First-principles data

KMgAs in P4/nmm by PBE => average volume per atom 27.5 Å³/atom
GaAlAsP in Pm by PBE (remark: doubtful: it includes the strain energy of another functional's geometry) => enthalpy of mixing ΔH_mix from the Pmn21 end members GaAlAs2 and GaAlP2 8.268 meV per atom
PtNi in C2/m by LDA => density of states N(E) averaged over approximately E_F ± 0.4 eV 1.556 states/eV per atom, electron spin polarization in an energy window around E_F -39.30 %, maximum site-projected spin moment 0.690 μB; vs measured: Ni0.5Pt0.5 (alloy, Fm-3m): ordered moment 0.28 μB (for Ni, magnetic diffuse neutron scattering)
Sn2S2SeTe in P3m1, neutral Sn_Te center, -0.75% biaxial epitaxial strain on (0001) (ordered-phase indexing), 24-atom simulation cell by PBE+D3(BJ) => average nearest-neighbor outward relaxation at the defect site -0.015 Å, max. displacement of host atoms 0.366 Å
W2NbS4Se2 in Cm by GFN1-xTB (tight binding) => density of states N(E) averaged over approximately E_F ± 0.4 eV 0.428 states/eV per atom
NaYAsBr(11-20) surface in R3m, 8.2 Å thick film by r²SCAN+rVV10 => CBM depth below vacuum 2.51 eV
Ni4FePt3 in I4/mmm by EAM (force field) => G_VRH 54.01 GPa, isotropic Young's modulus in the Voigt–Reuss–Hill (VRH) scheme 148.8 GPa, maximum zone-centre phonon frequency ω_max of the modelled cell 264.7 cm⁻¹, enthalpy of mixing ΔH_mix from the P4/mmm end members NiFe and NiPt -61.28 meV per atom, polycrystalline Poisson's ratio ν (Hill average) 0.377, longitudinal sound velocity v_l (polycrystalline) 4.252 km s⁻¹
RhCo(10-10) surface in P63/mmc, 6.8 Å thick film by vdW-DF2 (remark: doubtful: it includes the strain energy of another functional's geometry) => surface energy γ 1.61 J/m^2
ordered In1.5Al0.5O3 in R3, neutral Li_i center, vs. pure elements, 40 atoms/cell by PBEsol => ΔE_f -0.26 eV
RuTe2 in Pa-3 by r2SCAN => unit-cell parameter a 6.440 Å, calculated density 8.861 g/cm3, average nearest-neighbor distance 2.667 Å, minimum atomic pair distance r_min 2.667 Å; vs measured: a = 6.37 Å (C2 (pyrite type), diffraction), density 9.066 g/cm³ (pyrite)
TiTaAl4 in Amm2 by PBEsol => average volume per atom 15.7 Å³/atom
molybdenum phosphide (MoP) in P3m1, As_P center, (0001)-oriented, in-plane biaxial strain of -0.8%, 1 of 18 sites doped by PBE => substitution energy E_sub 1.08 eV